Computed values

DFT-PBEsol run on LaYO3 (space group P3m1), at 5 GPa finished: unit-cell edge length a = 3.753 Å, length of lattice vector c = 5.781 Å, density ρ = 6.494 g/cm^3, ⟨dNN⟩ = 2.288 Å, shortest Y–neighbor distance in the first coordination shell = 2.184 Å, distance from Y to its farthest first-shell neighbor = 2.213 Å
hybrid DFT (HSE06) run on CdHgSSe (space group R3m) finished: theoretical energy gap = 0.8 eV
WC run on Ba2TiSnO6 (space group Amm2) finished: theoretical minimum vertical band gap = 2.655 eV
DFT (r2SCAN) run on VSiC2 (space group P6_3mc) finished: density of states N(E) averaged over approximately EF ± 0.2 eV = 0.460 states/eV per atom
DFT-PBEsol run on Ru3AuAlB7 (space group Pm), -1% biaxial strain in the (001) plane finished: mean atomic volume = 10 Å³/atom
r²SCAN+rVV10 run on boron nitride (BN) (space group P-6m2) finished: lowest optical phonon frequency at Γ (imaginary shown as negative) = 55.05 cm-1
PBE+D3(BJ) run on AuBSe2 (space group P3m1), -3% biaxial strain in the (0001) plane (remark: doubtful) finished: average band velocity magnitude at EF = 9.909 10⁵ m/s
DFT-PBEsol run on IrPdGe (space group P6_3/mmc) finished: E_form = -0.1 eV atom⁻¹
r²SCAN+D3(BJ) run on 1T-HfS2 (space group P-3m1) finished: electron band mass = 0.61 m₀
DFT-PBEsol run on YSc4InN6 (space group Cm), +1% biaxial strain in the (100) plane finished: theoretical energy gap = 0.4 eV
Vashishta (force field) run on silica (SiO2) (space group I4/mmm) finished: mean atomic volume = 17 Å³/atom [observed: SiO2 (P3221): volume = 12.56 Å³/atom (diffraction)]
PET-MAD-S 1.6 (machine-learned potential) run on Si4GeC3 (space group P-43m), -2% biaxial strain in the (001) plane finished: strain energy = 10.78 meV per atom, ⟨σ∥⟩ (tension positive) = -7.014 GPa
RPBE run on Pt3NiGeSi3 (space group Pm), -2% uniaxial strain along [100] finished: density of states N(E) averaged over approximately EF ± 0.2 eV = 0.285 states/eV per atom
DFT-PBE run on ZrSi5N8 (space group I-4) finished: density ρ = 3.799 g/cm^3, ⟨dNN⟩ = 1.768 Å, unit-cell edge length a = 6.717 Å, length of lattice vector c = 6.660 Å, Zr-site bond length averaged over the 4 nearest neighbours = 2.009 Å
DFT-PBE run on h-LuFeO3 (space group P6_3cm), -1.6% uniaxial strain along [0001] finished: average transverse strain = 0.576 %
LAK run on Hf3NbFe8 (space group P3m1), -1.6% uniaxial strain along [0001] finished: net magnetic moment μ = 1.3 μ_B/atom